Crystal	Space group	Case	Functional	Remark	Calculated smallest direct gap [eV]	experiment
copper silver sulfide (010) surface	Pnma, orthorhombic	4.0 Å film	DFT (PBEsol)	-	2.434	bulk AgCuS (room-temperature orthorhombic (beta), Cmc21): band gap 0.9 eV (optical diffuse reflectance)
Ga3In3S2Se4	Cm, monoclinic	free-standing 2D crystal, 1 layer	HSE06@PBE	-	2.587	-
Ga2InN3 (010) surface	Imm2, orthorhombic	20.0 Å film	HSE06@PBE	-	1.635	-
Sn2GeZnO4	Pm	sheet, 1 layer	optB88-vdW	-	2.679	-
SnSi2Ge3 (11-20) surface	P3m1, trigonal	4.1 Å film, hydrogen-capped	DFT (PBEsol)	-	1.989	-
Pb2SSe (100) surface	P4/nmm, tetragonal	4.3 Å film	r2SCAN meta-GGA	-	2.038	bulk PbS0.5Se0.5 (alloy, Fm-3m): band gap 0.33 eV (300 K)
WTeS	C2/m, monoclinic	free-standing 2D crystal, 2 layers	HSE06@PBE	-	1.534	-
GeSi5 (100) surface	Imm2, orthorhombic	5.8 Å film, hydrogen-capped	HSE06@PBE	-	2.192	-
LaCsNF	R3m, rhombohedral	-	PBE0@PBE	-	3.263	-
Bi2Sb2Se3Te3	Cm, monoclinic	-	DFT-LDA	doubtful: it relaxed to a cell whose proportions differ from the given one's by over 8%	0.095	-
SnPbSTe (11-20) surface	R3m, rhombohedral	8.8 Å film	r2SCAN meta-GGA	-	1.287	-
monoclinic gallium sesquisulfide (010) surface	Cc, monoclinic	9.6 Å film	HSE06@PBE	-	2.968	bulk Ga2S3 (Cc): band gap 3.2 eV